Computed values

Formula  Space group  Case  Theory  Remark  Volume [Å³ per atom]  measured
SrMgZnSi2  P42/mmc  -  DFT (LDA)  -  20  -
Ti4CrN4  I4/m  ε_biax = +2.4% in the (001) plane  HISS  doubtful  11  -
Al4B3P7  Imm2  -  DFT (PBEsol)  -  16  -
BaRh3Cd2  P6/mmm  -  r²SCAN+SOC  -  20  -
AgCrTe2  R-3m  -  DFT (PBEsol)  -  27  -
Ni3AuIn2  P6/mmm  ε_biax = -2.4% in the (0001) plane  DFT (PBEsol)  -  16  -
Sc2GeSe4  C2/m  -  DFT (r2SCAN)  -  25  -
AlB2-type VB2  P6/mmm  -0.8% biaxial strain in the (0001) plane  PET-OMat-S (machine-learned potential)  -  8  unstrained VB2 (P6/mmm): volume = 7.93 Å³/atom (295 K, diffraction)
ordered HfTe0.25Se0.75  C2  -  DFT (PBEsol)  -  20  -
willemite-type Zn2GeO4  -  -3% strain applied along the [0001] axis  r²SCAN+D3(BJ)  -  13  unstrained Zn2GeO4 (R-3): volume = 13.41 Å³/atom (diffraction)
Ti5Si  R32  -  DFT (PBEsol)  -  16  -
ZrNiCuSi2  I-4m2  -  DFT (LDA)  -  13  -
PbSiGe2  Amm2  -  MS1  -  26  -
Pb4Sn2Te3Se3  C2/m  -  DFT (PBEsol)  -  30  -
KLaTi2O6  Amm2  -  MACE-MPA-0 (machine-learned potential)  -  12  -
Sn2As2Se5  P3m1  -  rev-vdW-DF2  -  25  -